Computed values

Crystal	Space group	System	Functional	Remark	V/N [A^3/atom]	lab value
D019 Fe3Ge	P63/mmc	-3.6% isotropic strain within the (0001) plane	DFT (LDA)	-	10.5	unstrained Fe3Ge (P63/mmc): volume = 12.21 Å³/atom (diffraction)
LaY2ScP4	Imma	Imma order with 62% unlike pairs	DFT (PBEsol)	-	22.3	-
B2 PdAl	Pm-3m	-0.8% isotropic strain within the (001) plane	DFT (LDA)	doubtful: the k-mesh, or the interpolation on it, may be too coarse	13.8	-
H-type La2Si2O7	P-1	+0.75% uniaxial strain along [010]	DFT (PBEsol)	-	13.1	unstrained La2Si2O7 (P-1): volume = 13.17 Å³/atom (diffraction)
SnBiSe3	R-3	-	HSE06+D3	-	29.8	-
Ba2OTe	P4/nmm	-	hybrid DFT (HSE06)	-	32.1	volume = 31.49 Å³/atom (200 K, diffraction)
chromium diboride	R-3m	+1.2% isotropic strain within the (10-10) plane	OFR2	-	7.9	unstrained CrB2 (P6/mmm): volume = 7.82 Å³/atom (diffraction)
Co2Pt4AuCu	P4mm	-	PET-OMat-S (machine-learned potential)	-	14.4	-
C54 titanium digermanide	Fddd	-	rVV10+SOC	-	16.6	volume = 15.97 Å³/atom (diffraction)
Fe5NiPt6	Immm	-	DFT (r2SCAN)	not the ground state	13.8	-
manganese(II) hexafluorotitanate	P-1	-1% isotropic strain within the (010) plane	DFT (PBEsol)	-	14.2	-
Cd3Zn2S5	I-4m2	-	DFT (LDA)	-	21.5	-
Ru2As2TeSe	P-1	pressure: 6 GPa	DFT (r2SCAN)	-	18.2	-
IF5	Cmc21	at 2 GPa	PET-OMAD-S+D3(BJ) (machine-learned potential)	-	14.7	IF5 (C2/c) at ambient pressure: volume = 15.91 Å³/atom (diffraction)
Ti2GaN	P63/mmc	+2.25% uniaxial strain along [0001]	hybrid DFT (HSE06)	-	12.9	-
MgZrPd2	P4/mmm	-	hybrid DFT (HSE06)	-	17.8	-
Cs2AgCl	Cmcm	-	DFT (LDA)	-	38.6	-
TaZn2	Fd-3m	-	DFT (r2SCAN)	-	14.5	-
TiAu4	I4/m	under uniaxial strain of +1.5% in the [100] direction	DFT (r2SCAN)	-	17.0	-
TiSn2NbSe8	P3m1	-	rVV10	-	25.0	-
Cs2FeBrF6	I4/mmm	+2.4% uniaxial strain along [110]	MACE-MPA-0 (machine-learned potential)	-	21.1	-
Sn13C	I-4m2	pressure: 1 GPa	DFT (PBEsol)	-	31.0	-
SmScSi	I4/mmm	+2.4% isotropic strain within the (100) plane	SevenNet-l3i5 (machine-learned potential)	-	24.2	unstrained SmScSi (I4/mmm): volume = 23.48 Å³/atom (diffraction)
Ge2C	C2221	-	DFT (r2SCAN)	-	14.3	-